Simulation summary

| formula | symmetry | expt. | functional | volume per atom [Å³/atom] |
|---|---|---|---|---|
| AgTmS2 | Pmc2_1 | - | r²SCAN+rVV10 | 25.4 |
| NbRb3O4 | Pmn2_1 | - | r²SCAN | 24.4 |
| SnIn2Li3 | P-3m1 | - | r²SCAN | 19.5 |
| AgNa3S2 | Ibam | volume 23.06 Å³/atom (diffraction) | r²SCAN+rVV10 | 22.6 |
| YCoGe2 | Cmcm | - | r²SCAN | 17.5 |
| Pb4Pt | P4/mcc | Pb4Pt (P4/nbm): volume 26.55 Å³/atom (diffraction) | r²SCAN+rVV10 | 27.6 |
| CdSr2As2 | Pmmn | CdSr2As2 (Cmc21): volume 28.52 Å³/atom (150 K, diffraction) | HSE06 | 29.0 |
| ZnSiAs2 | Pna2_1 | - | HSE06 | 21.7 |
| GaRa2Si3H | P3m1 | - | r²SCAN | 24.4 |
| Ra2BaAu2 | P4/mbm | - | r²SCAN | 39.5 |
| Al2Si2O7 | P-31m | - | HSE06 | 11.1 |
| CuNa2As | Cmcm | - | r²SCAN+rVV10 | 20.4 |
| BaBr2Cl | C2/m | - | r²SCAN+rVV10 | 32.8 |
| SrGaSi | Pmmm | - | r²SCAN | 23.9 |
| Bi2CI2 | P-3m1 | - | r²SCAN+rVV10 | 28.5 |
| HgAg2TeI2 | Cmc2_1 | - | HSE06+D3 | 32.4 |